crystal	space group	system	functional	remark	result	measured
RuBiSe	P21/c	-	CAM-B3LYP	-	calculated smallest direct gap 3.623 eV	-
YHBrI	P6_3mc, #186	pressurized to 2 GPa	GW (G0W0@HSE06)	-	calculated smallest direct gap 5.104 eV	-
SrBi2O4	C2/m	+0.75% biaxial strain in the (100) plane	HSE06+D3(BJ)	-	calculated smallest direct gap 3.804 eV; energy relative to the unstrained cell 0.589 meV/atom; mean in-plane stress, positive in tension 0.723 GPa	-
Sc2InAlN4	P2/m, #10	ε = +3.6% along [100], all other strain components zero	DD-RSH-CAM	-	calculated smallest direct gap 2.932 eV	-
AlSiTe	R-3m, #166	+3% [1-100]/[0001] shear strain	HSE	-	calculated smallest direct gap 1.941 eV	-
Ca3SiO	Imma, #74	biaxially strained by +1% in the (001) plane	GGA-PBEsol	doubtful: the gap is so narrow that the bands may be crossed or inverted	calculated smallest direct gap 0.017 eV	unstrained Ca3SiO (Imma): band gap = 0.87 eV (powder, diffuse reflectance)
NaIrS2	P3m1, #156	-	GW (G0W0@r2SCAN)	-	calculated smallest direct gap 2.051 eV	-
Y2SnTe4	C2/m, #12	-	AM05	-	calculated smallest direct gap 0.969 eV	-
Mg2CdHg4S7	R3m, #160	biaxially strained by +1% in the (0001) plane	AM05	-	calculated smallest direct gap 0.367 eV	-
PbZnSeTe	R3m	on the lattice of HgZnSeTe	r2SCAN+rVV10	-	calculated smallest direct gap 1.078 eV	-
RhAlCl6	C2, #5	-	DD-RSH-CAM	-	calculated smallest direct gap 5.536 eV	-
Cs2TiCl4Br2	C2/m, #12	lattice fixed to that of Cs2HfCl4Br2	HSE	-	calculated smallest direct gap 3.272 eV	-
AuGaSe2	P1, #1	lattice fixed to that of AuGaTe2	rVV10	-	calculated smallest direct gap 1.053 eV	-
Ga2SeTe2	Imm2, #44	-	LC-ωPBE	-	calculated smallest direct gap 6.563 eV	Ga2SeTe2 (defect zincblende with ordered vacancy planes, F-43m): band gap = 1.22 eV (optical transmission and reflectance)
TaNb2S6H3	Cm, #8	lattice fixed to that of TaNb2Se6H3	rVV10	-	calculated smallest direct gap 1.657 eV	-
Bi4O7	P-1, #2	biaxially strained by +2% in the (001) plane	BEEF-vdW	-	calculated smallest direct gap 1.482 eV	unstrained Bi4O7 (P-1): band gap = 1.82 eV (powder, UV-vis diffuse reflectance)
In2Ga2PAs3	R3m, #160	pressurized to 2 GPa	HSEsol	-	calculated smallest direct gap 0.626 eV	-
In4P3As	P3m1, #156	-	HSE	-	calculated smallest direct gap 1.035 eV; hole mass (harmonic mean over directions) 0.179 m_e	-
BeZn3Se2Te2	Pmm2, #25	-	r2SCAN-L	-	calculated smallest direct gap 1.688 eV	-
BaCu2GeS3Se	P1, #1	(100) biaxial strain, ε∥ = +2%, ε⊥ = 0	r2SCAN0	-	calculated smallest direct gap 2.927 eV	-
Mg4ZnS3Se2	R3m	-	DFT-LDA	-	calculated smallest direct gap 1.973 eV	-
Al5P2AsSb2	R3m, #160	-	HSE	-	calculated smallest direct gap 1.164 eV	-
Al2PAs	P-4m2	-	r²SCAN	-	calculated smallest direct gap 1.807 eV	-
BeZn2CdTe4	P-42m	-	HSE	-	calculated smallest direct gap 2.245 eV; hole mass (harmonic mean over directions) 0.279 m_e	-
BaNb2O6	C2/m, #12	lattice fixed to that of SrNb2O6	HSE	-	calculated smallest direct gap 5.056 eV	unstrained BaNb2O6 (C2221): band gap = 3.84 eV (powder, diffuse reflectance)
Ba4SeTe3	Cmmm, #65	biaxially strained by -0.8% in the (001) plane	HSE	-	calculated smallest direct gap 2.377 eV	-
Fr2ScInI6	Fm-3m, #225	lattice fixed to that of Fr2YInI6	r²SCAN	-	calculated smallest direct gap 2.363 eV	-
Ba5SrTe2Se4	C2/m, #12	-	r²SCAN	-	calculated smallest direct gap 2.188 eV	-
Au2Al2STeSe2	C2, #5	-	HSE	-	calculated smallest direct gap 2.094 eV; hole mass (harmonic mean over directions) 0.658 m_e	-
GaAlAsSb	Pmm2, #25	(001) biaxial strain, ε∥ = -2.4%, ε⊥ = 0	r²SCAN	-	calculated smallest direct gap 0.762 eV	-
MgB2GeO6	R-3, #148	biaxially strained by +1.5% in the (11-20) plane	HISS+SOC	-	calculated smallest direct gap 7.677 eV	-
α-Si3N4	-	(11-20) biaxial strain, ε∥ = +4.5%, ε⊥ = 0	HSE	-	calculated smallest direct gap 5.724 eV	unstrained Si3N4 (P31c): optical gap = 5.6 eV (powder, diffuse reflectance edge)